Calculated properties

| compound | symmetry | system | experiment | functional | remark | top zone-centre optical mode [1/cm] |
|---|---|---|---|---|---|---|
| zinc-blende cadmium monosulfide | F-43m | - | CdS (F-43m): highest zone-centre phonon 246 cm⁻¹ (film, 4.1 nm, 100 K, in situ resonant Raman) | GGA-PBEsol | without LO-TO splitting | 235 |
| anatase TiO2 | I41/amd | at 7.5 GPa | TiO2 (anatase, I41/amd) at ambient pressure: highest zone-centre phonon 639 cm⁻¹ (powder, Raman) | PET-OMAD-S (machine-learned potential) | without LO-TO splitting | 640 |
| B2NP | P-4m2 | - | - | GFN1-xTB (tight binding) | without LO-TO splitting | 945 |
| cubic indium monoantimonide (InSb) | F-43m | at the lattice parameters of GaSb | unstrained InSb (zincblende, F-43m): highest zone-centre phonon 179.6 cm⁻¹ (300 K, polarized micro-Raman) | vdW-DF-C09 | without LO-TO splitting | 225 |
| trigonal Hf2TaC2N | P-3m1 | - | - | GGA-PBEsol | without LO-TO splitting | 655 |
| rock-salt tantalum(IV) carbide | - | at a pressure of 4 GPa | - | CHGNet 0.3.0 (machine-learned potential) | without LO-TO splitting | 214 |
| hcp elemental cadmium | - | at a pressure of 3 GPa | - | PBE+D4 | without LO-TO splitting | 134 |
| tetragonal YScIn2N4 | I-4m2 | - | - | PET-OMat-S (machine-learned potential) | without LO-TO splitting | 507 |